Ca2MgO3 (Immm), at 4.5 GPa by r2SCAN meta-GGA (remark: without LO-TO splitting) -> maximum zone-center phonon frequency (no LO-TO splitting) 499 cm-1
CaAg$_{2}$InS$_{4}$ (I$\bar{4}$2m) by r2SCAN meta-GGA -> density of electronic states g(E) within roughly 0.2 eV on either side of the Fermi level 0.158 states/eV per atom
2H-tantalum disulfide by rVV10 -> volume per atom 19.8 Å³ per atom [experiment: volume 19.18 Å³/atom (diffraction)]
coesite (SiO2) (C2/c) by GGA-PBEsol -> volume per atom 11.6 Å³ per atom [experiment: volume 11.39 Å³/atom (diffraction)]
Rb$_{2}$LiAlF$_{6}$ (P$\bar{3}$m1), (11$\bar{2}$0)-plane biaxial strain: -2% by HSE06 hybrid DFT -> lowest zone-centre optic mode frequency (negative when imaginary) 44.29 cm-1
ScTiMn$_{4}$ (F$\bar{4}$3m) by HSE06 hybrid DFT (remark: doubtful) -> net magnetization 0.61 Bohr magnetons per atom
Mg$_{2}$AgInS$_{4}$ (I$\bar{4}$2m) by r2SCAN meta-GGA -> a 5.798 Å, c 11.24 Å, density ρ 3.513 g/cc, average nearest-neighbor distance ⟨d$_{NN}$⟩ 2.470 Å
V$_{2}$TaC$_{2}$ (C2/c) by r2SCAN meta-GGA -> density of electronic states g(E) within roughly 0.2 eV on either side of the Fermi level 0.512 states/eV per atom
Ba$_{3}$NiO$_{4}$ (R$\bar{3}$c), -1.2% [11$\bar{2}$0] uniaxial strain by HSEsol -> net magnetization 0.25 Bohr magnetons per atom
Sc$_{2}$TeSe (P$\bar{6}$m2), +4.5% [0001] uniaxial strain by r2SCAN meta-GGA -> in-plane ρλ product 22.59 10⁻¹⁶ Ω m², ρ$_{0}$ × λ (∥ c) 16.18 10⁻¹⁶ Ω m², strain energy per atom 12.41 meV atom⁻¹, uniaxial stress (tension positive) 3.747 GPa
La$_{2}$PdCuGe$_{2}$ (P$\bar{6}$m2) by DFT-LDA -> density of electronic states g(E) within roughly 0.2 eV on either side of the Fermi level 0.651 states/eV per atom
GaAl$_{4}$As$_{5}$ (I$\bar{4}$m2) by SCAN0 -> computed lowest direct band-gap energy E$_{dir}$ 2.937 eV
Ba$_{2}$MgO$_{3}$ (P$\bar{3}$m1) by MACE-MPA-0 (machine-learned potential) (remark: without LO-TO splitting) -> maximum zone-center phonon frequency (no LO-TO splitting) 437 cm-1
MgZrCd (P4/nmm) by r2SCAN+SOC -> formation energy per atom -0.12 eV per atom
KCuSe (P$\bar{6}$m2) by HSE06 hybrid DFT -> volume per atom 24.7 Å³ per atom [experiment: KCuSe (P63/mmc): volume 24.06 Å³/atom (diffraction)]
Sn2Ge7Si3 (P3m1) by SG4 -> volume per atom 23.6 Å³ per atom